Computed values

DD-r²SCANH run on Sc3In3Ga2N8 (P2/m), +2.4% biaxial strain in the (010) plane finished: calculated minimum direct band gap = 2.410 eV
PET-OMAD-S (machine-learned potential) run on rhombohedral ScInGa2N4 (R-3m), under biaxial strain of +2.4% in the (0001) plane, other dimensions fixed finished: strain energy Es = 18.45 meV/atom, mean in-plane stress (negative in compression) = 10.91 GPa
MACE-MPA-0 (machine-learned potential) run on tetragonal bismuth oxytelluride (I4/mmm), (001) biaxial strain, ε = -0.8% (remark: without LO-TO splitting) finished: ω_max(Γ) = 407 cm-1
HSE06 run on trigonal CV2 (P-3m1), uniaxially strained by +1.2% along [11-20] finished: volume = 10.4 Å³ per atom; vs experiment: unstrained CV2 (Pbcn): volume 10.99 Å³/atom (diffraction)